{"compound": "tantala", "system": "slab model of the (010) surface, ~13 Å thick", "method": "DFT (PBEsol)", "VBM depth below vacuum [eV]": 5.64}
{"compound": "orthorhombic germanium monosulfide", "space_group": "Pnma", "system": "nanosheet, 3 layers thick", "method": "HSE06@PBE", "VBM depth below vacuum [eV]": 5.27, "experiment": "GeS (orthorhombic (GeS-type, Pnma)): ionisation energy = 5.7 eV (photoemission)"}
{"compound": "diamond cubic Si", "space_group": "Fd-3m", "system": "(001) surface, 10.9 Å film, hydrogen-capped", "method": "r2SCAN meta-GGA", "VBM depth below vacuum [eV]": 5.18}
{"compound": "bismuth oxytelluride", "system": "slab model of the (101) surface, thickness: approx. 8 Å, indexing: ordered cell, substitution: La for outermost Bi", "method": "DFT (PBEsol)", "VBM depth below vacuum [eV]": 2.41}
{"compound": "ordered Mg₀.₅Zn₀.₅O(112̄0) surface", "space_group": "P3m1", "system": "6.5 Å slab", "method": "DFT (PBE)", "VBM depth below vacuum [eV]": 5.76}
{"compound": "beta-gallium(III) oxide(100) surface", "system": "6.0 Å slab", "method": "PW91", "VBM depth below vacuum [eV]": 7.12}
{"compound": "AuAlAsBr", "space_group": "Cc", "system": "(010) surface, 22.8 Å film", "method": "r2SCAN+D4", "VBM depth below vacuum [eV]": 5.41}
{"compound": "Al₆P₄SbAs(010) surface", "space_group": "Cm", "system": "11.9 Å slab", "method": "DFT (PBE)", "VBM depth below vacuum [eV]": 4.98}